Simulation summary

compound & space group & case & method & remark & V/N [Å³ per atom] & experiment \\
\hline
orthorhombic Ge$_{3}$SeTe$_{2}$ & No. 59 & -2.4% uniaxial strain along [100] & GGA-PBEsol & - & 24.1 & - \\
orthorhombic Pt$_{3}$Ni$_{2}$GeSi$_{4}$ & No. 38 & - & r²SCAN & - & 14.6 & - \\
orthorhombic V$_{11}$Ni & No. 71 & - & PET-OMat-S (machine-learned potential) & - & 13.2 & - \\
tetragonal aluminum telluride (Al$_{2}$Te$_{3}$) & No. 109 & - & SevenNet-l3i5 (machine-learned potential) & - & 36.5 & - \\
tetragonal Pt$_{2}$Ni$_{2}$AgRu$_{3}$ & No. 107 & - & r²SCAN & - & 13.6 & - \\
monoclinic PbCdSn$_{2}$Te$_{4}$ & No. 10 & - & LDA & - & 29.6 & - \\
RuNi2Al3 & P-3m1 & - & GGA-PBEsol & - & 12.3 & - \\
tetragonal Ta$_{4}$NbW$_{5}$ & No. 123 & - & mBEEF & - & 16.2 & - \\
chalcopyrite CdSnAs2 & I-42d & +1.5% biaxial strain in the (001) plane & r²SCAN & - & 28.7 & - \\
tetragonal lead iron tantalate (Pb$_{2}$FeTaO$_{6}$) & No. 123 & - & MACE-MPA-0 (machine-learned potential) & not the ground state & 13.3 & - \\
tetragonal Cu$_{3}$AsS$_{4}$ & No. 121 & -1.2% biaxial strain in the (100) plane & GGA-PBEsol & - & 17.7 & unstrained Cu3AsS4 (Pmn21): volume 18.37 Å³/atom (diffraction) \\
orthorhombic GeSi$_{2}$O$_{6}$ & No. 21 & - & GGA-PBEsol & - & 14.9 & - \\